Simulation summary

## KBe4AsSe3 (space group Amm2)
rev-vdW-DF2 results
atomic volume: 21.4 Å3/atom

## ErCoB4 (space group Pbam)
r2SCAN results
atomic volume: 9.2 Å3/atom

## tetragonal Ta4AlGe (space group I422)
PBE results
atomic volume: 17.1 Å3/atom

## Mn3FeGeAs (space group P4mm)
r2SCAN results
atomic volume: 14.1 Å3/atom

## tetragonal LiAl(CO3)2 (space group I-42d)
HSE06 results
atomic volume: 12.3 Å3/atom

## tetragonal Ba3FeS5 (space group I4/mcm)
r2SCAN+rVV10 results
atomic volume: 26.4 Å3/atom
measured: Ba3FeS5 (Pnma): volume = 27.94 Å³/atom (diffraction)

## orthorhombic Ca3Pd4As4 (space group Pmmm)
r2SCAN results
atomic volume: 20.1 Å3/atom

## orthorhombic MgAgAl (space group Cmcm)
r2SCAN results
atomic volume: 18.0 Å3/atom

## KNa2NbO4 (space group Pc)
r2SCAN results
atomic volume: 17.6 Å3/atom

## ilmenite-type TiSnO3 (space group R-3)
r2SCAN results
atomic volume: 16.1 Å3/atom

## C15 NpOs2
PBE results
atomic volume: 17.8 Å3/atom
measured: volume = 17.78 Å³/atom (diffraction)

## tetragonal Lu2BeO4 (space group I4/mmm)
HSE06 results
atomic volume: 9.9 Å3/atom

## tetragonal YBiO2I2 (space group P4mm)
r2SCAN+rVV10 results
atomic volume: 24.1 Å3/atom

## rhombohedral AgCu3S5 (space group R3m)
r2SCAN results
atomic volume: 18.1 Å3/atom

## monoclinic CuNiTe2O8 (space group P21/c)
r2SCAN results
atomic volume: 11.0 Å3/atom

## orthorhombic NbNiAs (space group Pnma)
r2SCAN results
atomic volume: 14.1 Å3/atom

## tetragonal Tl3Ti2F11 (space group I4/mmm)
r2SCAN results
atomic volume: 17.9 Å3/atom

## tetragonal NaGe2 (space group I41/amd)
r2SCAN results
atomic volume: 24.0 Å3/atom

## CaPt(CN)2 (space group Amm2)
r2SCAN results
atomic volume: 18.0 Å3/atom

## Na5BO4 (space group Pmmn)
PBE results
atomic volume: 12.5 Å3/atom

## tetragonal CaLaMn2Ge2 (space group P4mm)
PBE results
atomic volume: 21.7 Å3/atom

## trigonal Th3Pt2Cl2 (space group P-3m1)
r2SCAN+rVV10 results
atomic volume: 27.8 Å3/atom

## monoclinic Pd3Se2S4 (space group P21/c)
r2SCAN results
atomic volume: 21.1 Å3/atom

## rhombohedral Na2LaAcS4 (space group R-3m)
r2SCAN+rVV10 results
atomic volume: 26.0 Å3/atom

## hexagonal CaRh6As4 (space group P-6m2)
r2SCAN results
atomic volume: 15.5 Å3/atom
measured: volume = 15.33 Å³/atom (diffraction)

## KZnAs (space group P63/mmc)
r2SCAN+rVV10 results
atomic volume: 25.7 Å3/atom
measured: volume = 26.43 Å³/atom (diffraction)

## orthorhombic YScS3 (space group Pnma)
r2SCAN+rVV10 results
atomic volume: 21.2 Å3/atom

## trigonal NaMgSc3F12 (space group P3)
r2SCAN results
atomic volume: 10.6 Å3/atom

## monoclinic Eu2AlTaO6 (space group C2/m)
PBE results
atomic volume: 12.0 Å3/atom

## hexagonal SrAgP (space group P63/mmc)
r2SCAN results
atomic volume: 23.3 Å3/atom
measured: volume = 23.09 Å³/atom (diffraction)

## Na2LiSn (space group F-43m)
PBEsol results
atomic volume: 23.8 Å3/atom

## TlYS2 (space group R-3m)
r2SCANh results
atomic volume: 26.2 Å3/atom